First-principles data

crystal; symmetry; system; method; atomic volume [Å³ per atom]; experimental value
Ti3Ni; No. 223; -; OFR2; 14.6; -
rutile VO2; P42/mnm; -; r²SCAN; 9.8; volume = 9.77 Å³/atom (diffraction)
CrFe3S4; P-43m; -; MACE-MPA-0 (machine-learned potential); 17.2; -
Rb2CrCl2Br2; No. 139; in the ferromagnetic phase; PBEsol; 29.2; -
FePt3Co12; No. 123; -; MACE-MPA-0 (machine-learned potential); 12.0; -
C3H3IO2; Cmce; at 1 GPa; r²SCAN+D3(BJ); 12.4; C3H3IO2 (Cmce) at ambient pressure: volume = 13.97 Å³/atom (213 K, diffraction)
Ca2GeO4; No. 139; pressurized to 16 GPa; PBEsol; 10.7; Ca2GeO4 (Pnma) at ambient pressure: volume = 14.46 Å³/atom (295 K, diffraction)
CaPb2Te3; Immm; -; PET-MAD-S 1.6 (machine-learned potential); 34.2; -
ZrAuGa; No. 187; -; PET-MAD-S 1.6 (machine-learned potential); 18.6; -
TaAsP; No. 13; uniaxially strained by -1.6% along [010]; PET-MAD-S 1.6 (machine-learned potential); 16.8; -
Ca2PdAu3In2; No. 156; -; r²SCAN; 21.8; -
VGe2; No. 139; -; HISS; 14.0; -
AlB2-type MoB2; -; (11-20) plane strained biaxially by -1.5%; r²SCAN+D3(BJ); 8.4; unstrained MoB2 (P6/mmm): volume = 8.14 Å³/atom (diffraction)
Nb4TaC4; No. 87; -; PBEsol; 12.0; -
α-CO; P213; at 1.5 GPa; HSE06+D3; 17.7; -
Cd2Zn4S2TeSe3; No. 8; uniaxially strained by -1% along [001]; PET-OMAD-S+D3(BJ) (machine-learned potential); 23.2; -